Formula & Symmetry & System & measured & Method & Remark & Result \\
\hline
Hf₆Sn₂C₅ (0001) & R3̄m & - & - & r2SCAN+rVV10 & - & vacuum work function 5.2 eV \\
CsSe4S5 & P-1 & - & - & r2SCAN+rVV10 & - & E_f -0.2 eV/atom \\
CaMg₃In₂ & C2/m & - & - & r2SCAN+rVV10 & - & K0 40 GPa \\
TaW3 & C2/m & - & - & GGA-PBEsol & - & volume per atom 16 Å^3/atom \\
Co₂IrPd₅Pt₂ & P4/mmm & - & - & r²SCAN & - & K0 214 GPa \\
YNi₂ & P6/mmm & - & - & r²SCAN & - & computed E_gap 0.0 eV \\
YPd₅Al₂ & I4/mmm & - & - & r²SCAN & - & K0 148 GPa \\
Mn₃Pt₇Au₂ & C222₁ & - & - & r²SCAN & - & density 17.31 g/cm³; energy relative to competing phases 44 meV/atom; E_coh per atom 5.12 eV/atom; density of states at the Fermi energy 0.59 per eV per atom \\
YBi3(AsO4)4 & P-4 & - & - & r2SCAN+rVV10 & - & K0 152 GPa \\
Cr₃Se₄ & Fd3̄m & - & Cr3Se4 (monoclinic, NiAs-related, C2/m): density = 5.818 g/cm³ (X-ray density, X-ray diffraction) & r²SCAN & - & density 5.27 g/cm³; energy relative to competing phases 31 meV/atom; E_coh per atom 3.73 eV/atom; density of states at the Fermi energy 0.28 per eV per atom \\
SnTaS3 & P-1 & - & - & r2SCAN+rVV10 & - & magnetic moment 0.0 μB/atom \\
Mo9O23F8 & P1 & (010) surface & - & r2SCAN+U+rVV10 & - & E_surf 0.3 J m-2 \\
BiVO₄ (BVO) & P3₂12 & - & BiVO4 (Pbcn): volume = 13.51 Å³/atom (diffraction) & r²SCAN & - & volume per atom 17 Å^3/atom \\
ZrIrZn (001) & Cmcm & - & - & LDA & - & E_surf 1.7 J m-2 \\
BaPdGa₆ (112) & P4/mmm & - & - & r2SCAN+rVV10 & - & vacuum work function 3.7 eV \\
In2Ta4N5 & P-6m2 & - & - & r2SCAN+rVV10 & - & computed E_gap 0.0 eV \\
NaMnAlO₄ & Pmmn & - & - & r²SCAN & - & volume per atom 11 Å^3/atom \\
K₂BiS₂ & P2₁/c & - & - & HSE & - & computed smallest valence-to-conduction band separation at the same k-point 2.24 eV \\
AgBi₂TaTe₂O₁₀ (111̄) & P1̄ & - & - & r²SCAN & - & E_surf 0.4 J m-2 \\
TiTa₂Nb₂Ni₁₄Te & P4̄m2 & - & - & r²SCAN & - & density 9.72 g/cm³; energy relative to competing phases 47 meV/atom; E_coh per atom 5.36 eV/atom; density of states at the Fermi energy 0.43 per eV per atom \\
RbSrBi & P4/nmm & - & - & r2SCAN+rVV10 & - & K0 16 GPa \\
MnSi₂ (manganese disilicide) & I4/mmm & (211) facet & - & r²SCAN & - & E_surf 1.7 J m-2 \\
Sc6Os6InGa16 & Fm-3m & - & - & r²SCAN & - & volume per atom 17 Å^3/atom \\
Tl₄RhRu₃O₁₄ & R3̄m & - & - & r²SCAN & the magnetic order is undecided & magnetic moment 0.1 μB/atom \\